First-principles data

| Compound | Symmetry | Case | measured | Functional | Remark | Result |
|---|---|---|---|---|---|---|
| ZrIrAl | #193 | - | - | HSE | - | net spin moment 0.00 Bohr magnetons per atom |
| Pr2Tm3Ru2(311) slab | #15 | - | - | r²SCAN | - | surface energy σ 1.13 J/m² |
| Hf2Ta4Rh5Ir2Sb7 | P1 | (100) surface | - | r²SCAN | - | surface energy σ 1.68 J/m² |
| La3NdSi4O5N6 | #198 | - | - | GGA-PBEsol | - | formation energy per atom -2.23 eV per atom |
| CsBaHf6N9 | P312 | - | - | r²SCAN | - | density 9.42 g/cm³; energy above the lowest-energy combination of other phases -8 meV atom⁻¹; crystal binding energy relative to isolated atoms 6.61 eV per atom |
| Li2TaNbO4 | #51 | - | - | r²SCAN+rVV10 | - | shear modulus 119 GPa; Young's modulus 292 GPa |
| Ca12HgO13 | #87 | - | - | r²SCAN | - | density 4.11 g/cm³; energy above the lowest-energy combination of other phases 20 meV atom⁻¹; crystal binding energy relative to isolated atoms 5.40 eV per atom |
| KNaBaCu4O8 | #42 | - | - | r²SCAN+U | - | shear modulus 19 GPa; Young's modulus 53 GPa |
| Y3Ga3Mo2O12 | #230 | - | - | HSE | - | calculated smallest direct gap 2.52 eV; calculated band gap including spin-orbit coupling 2.51 eV |
| Li2Hf3N4(011) slab | #71 | - | - | r²SCAN | - | work function Φ 2.13 eV |
| YBi3S6 | #166 | - | - | r²SCAN+rVV10 | - | shear modulus 20 GPa; Young's modulus 51 GPa |
| rock-salt TiN | Fm-3m | dilute Cu solute | - | r²SCAN | - | ΔH_sol(Cu) 1.72 eV; copper solution energy E_sol at saturation 1.72 eV; Cu solute misfit volume ΔV 0.4 Å³; change in heat of solution ΔH_sol on going from the elemental reference to saturation 0.00 eV |
| Sn2GeO6 | #150 | - | - | r²SCAN | - | bulk modulus B0 217 GPa |
| As2S9 | #155 | - | - | r²SCAN+rVV10 | - | formation energy per atom 0.03 eV per atom |
| Mn2Sc2O7 | Fd-3m | (110) surface | - | r²SCAN | may be polar | surface energy σ 1.66 J/m² |
| VO2 | Pbca | - | VO2 (monoclinic M1, P21/c): bulk modulus 194 GPa (single crystal, 300 K, single-crystal XRD equation of state) | r²SCAN | - | bulk modulus B0 211 GPa |
| Bi4MgO9 | P2/c | - | - | DD-RSH-CAM with spin-orbit coupling | - | calculated band gap 3.13 eV |
| FrSm63 | Fm-3m | - | - | GGA-PBEsol | - | density 7.86 g/cm³; energy above the lowest-energy combination of other phases 36 meV atom⁻¹; N(EF) 1.32 per eV per atom |
| Pb7Cr8SnO32 | P1 | - | - | r²SCAN | - | cell volume per atom 14.7 Å3/atom |
| RbGaTe2 | I4/mcm | (110) surface | - | band alignment in G0W0 (on r²SCAN's bands) | about 2.2 eV more on a face of like energy | ionization energy (G0W0) 4.02 eV; EA (G0W0, most stable surface) 1.95 eV |
| GeSi2C3(100) slab | #36 | - | - | r²SCAN | - | surface energy σ 2.67 J/m² |
| Au4AlS2 | #147 | - | - | r²SCAN | - | net spin moment 0.00 Bohr magnetons per atom |
| PaNi | #63 | - | - | r²SCAN | - | rms Fermi velocity 3.97 10⁵ m/s; a-axis plasma frequency 5.11 eV; ħω_p,b 4.35 eV; plasma frequency ωp along c 5.27 eV |
| Ga2SiO5 | #62 | - | - | r²SCAN | - | shear modulus 72 GPa; Young's modulus 187 GPa |
| CaY4O4TeF4 | P4/mmm | - | - | G₀W₀@r²SCAN (with r²SCAN's spin-orbit coupling added) | - | calculated lowest direct G₀W₀ quasiparticle gap including SOC 3.72 eV; calculated energy difference between the lowest direct and fundamental quasiparticle gaps (G₀W₀ including spin–orbit coupling) 1.23 eV |
| ScPd7 | I4/mmm | (001) surface | - | r²SCAN | - | surface energy σ 1.66 J/m² |
| Ti5S4 | I4/m | - | - | r²SCAN | - | net spin moment 0.00 Bohr magnetons per atom |
| LaPrNi8Ru2 | Pmm2 | (100) surface | - | r²SCAN | - | surface energy σ 1.72 J/m² |
| Ba3Cu2ScInO5Te2 | #63 | - | - | HSE | - | formation energy per atom -2.10 eV per atom |
| SrO(11-222) slab | #164 | - | - | r²SCAN | on (1 1 −2 22), C next to Sr, H to O | final-state energy for CH4 dissociation onto adjacent sites (r2SCAN) -0.08 eV |
| Mn10RhPd33I2 | #38 | - | - | r²SCAN | - | density 10.08 g/cm³; energy above the lowest-energy combination of other phases 32 meV atom⁻¹; crystal binding energy relative to isolated atoms 4.13 eV per atom; N(EF) 0.78 per eV per atom |
| Sr4YO4N | #87 | - | - | r²SCAN | - | density 5.15 g/cm³; energy above the lowest-energy combination of other phases 77 meV atom⁻¹; crystal binding energy relative to isolated atoms 5.44 eV per atom |